Computed values

Experimentally, Mg5La4Ge6 (Cmc21) has a volume of 24.43 Å³/atom (296 K, diffraction). Within r2SCAN, Mg5La4Ge6 (Cmc21) is found to have a volume of 24.7 Å³ per atom.

Within r²SCAN+rVV10, Y5SiSe5 (C2/m) is found to have an elastic constant (C44) of 30.5 GPa, an elastic constant (C55) of 54.1 GPa, an elastic constant (C66) of 32.8 GPa, an elastic constant (C15) of -16.0 GPa, an elastic constant (C25) of 1.3 GPa and an elastic constant (C35) of 16.8 GPa.

Within r²SCAN+rVV10, C22H8F14N2O4 (P-1) is found to have an electrons per atom (filled shells, C 2p) of 2.3, a band centre from the valence band top (filled shells, C 2p) of -5.50 eV, an electrons per atom (filled shells, H 1s) of 0.7, a band centre from the valence band top (filled shells, H 1s) of -5.33 eV, an electrons per atom (filled shells, O 2p) of 4.6 and a band centre from the valence band top (filled shells, O 2p) of -2.65 eV.

MnFr2Br5 (I4mm) was studied in r²SCAN+U+rVV10, where its hole mass (in the ab plane) equals 2.3 m_e and its hole mass (along c) equals 1.1 m_e.